DFT (PBEsol) predicts that rhombohedral Li<sub>2</sub>AgBiBr<sub>6</sub> [No. 146] ((0001) plane strained biaxially by +2%) (remark: without LO-TO splitting) has a highest-frequency Γ mode without LO–TO splitting of 222 cm⁻¹.
PET-OMAD-S (machine-learned potential) predicts that cubic AgZnIn [No. 216] has a shear modulus (VRH average) of 3.93 GPa, an isotropic Young's modulus in the Voigt–Reuss–Hill (VRH) scheme of 11.56 GPa, an elastic stiffness coefficient c<sub>11</sub> of 69.47 GPa, an elastic stiffness coefficient c<sub>12</sub> of 65.47 GPa, an elastic stiffness coefficient c<sub>44</sub> of 6.15 GPa and a Poisson's ratio (Hill) of 0.471.
MACE-MPA-0 (machine-learned potential) gives rhombohedral Al<sub>2</sub>S<sub>3</sub> [No. 148] a volume of 18.1 Å³/atom.
r2SCAN+D3(BJ)-ATM predicts that orthorhombic Sr<sub>2</sub>HfO<sub>4</sub> [No. 55] has a volume of 14.7 Å³/atom.
PET-OMAD-S (machine-learned potential) gives tetragonal MgAg<sub>2</sub>SiS<sub>4</sub> [No. 111] an incompressibility of 64 GPa.
MACE-MPA-0+D3(BJ) (machine-learned potential) predicts that monoclinic Cd<sub>2</sub>Hg<sub>4</sub>SeS<sub>5</sub> [No. 8] has an incompressibility of 53 GPa.
hybrid DFT (HSE06) predicts that monoclinic MgZnCd<sub>5</sub>Te<sub>7</sub> [No. 8] (pressurized to 1 GPa) has a volume of 33.3 Å³/atom.
DFT (r2SCAN) predicts that D022 TaNi<sub>3</sub> [No. 139] ((100) plane strained biaxially by +2.4%) has a cell length c of 7.592 angstrom, a ρ of 12.12 g/cm³, an avg. NN distance r<sub>NN</sub> of 2.540 angstrom, a shortest Ni–X distance (X in the first shell) of 2.540 angstrom, a maximum first-shell Ni–neighbour separation r<sub>max</sub> of 2.647 angstrom and an out-of-plane strain normal to (100) of -2.869 %. Experiment gives unstrained TaNi3 (I4/mmm) a = 3.627, c = 7.455 Å (diffraction).
optB88-vdW predicts that tetragonal perovskite SrHfO<sub>3</sub> has a volume of 13.7 Å³/atom.
hybrid DFT (HSE06) predicts that Al6Pb5 [R-3c] has a volume of 26.8 Å³/atom.
DFT (LDA) gives trigonal In<sub>2</sub>Al<sub>4</sub>P<sub>5</sub>As [No. 156] an average electron effective mass of 0.33 m0.
HSEsol+SOC gives Cd3HgS2Se2 [Pmm2] a hole eff. mass (directional harmonic avg.) of 0.237 m0.
DFT (PBEsol) predicts that orthorhombic ordered Sn<sub>0.4</sub>Si<sub>0.5</sub>Ge<sub>0.1</sub> [No. 44] has an empirical Vickers hardness estimate of 5.558 GPa, a longitudinal sound velocity v<sub>l</sub> (polycrystalline) of 5.034 km s⁻¹, a shear sound speed (polycrystalline) of 2.874 km s⁻¹ and a Debye characteristic temperature from elastic data of 322.5 K.
hybrid DFT (HSE06) predicts that cubic Sc<sub>6</sub>Zn<sub>2</sub>CO [No. 225] (remark: doubtful: the cell and its end members may not have kept one structure) has a mixing enthalpy with respect to Pm-3m Sc<sub>3</sub>ZnO and Pm-3m Sc<sub>3</sub>ZnC of -59.95 meV atom⁻¹.
hybrid DFT (HSE06) gives tetragonal ordered Sn<sub>0.8</sub>Ge<sub>0.2</sub>S [No. 79] a calculated minimum vertical band gap of 0.682 eV.
DFT (r2SCAN) predicts that orthorhombic NbVFe [No. 74] ((010) plane strained biaxially by +2.4%) (remark: doubtful) has a volume of 14.1 Å³/atom.